orthorhombic SiP (Cmc21), sheet, 2 layers by HSE06@PBE → calculated smallest direct gap 2.167 eV [measured: bulk SiP (Cmc21): band gap 1.71 eV]
Si5C3 (Pm) by GFN1-xTB (tight binding) → near-Fermi-level density of states (DOS, window half-width ≈ 0.4 eV) 0.121 states/eV per atom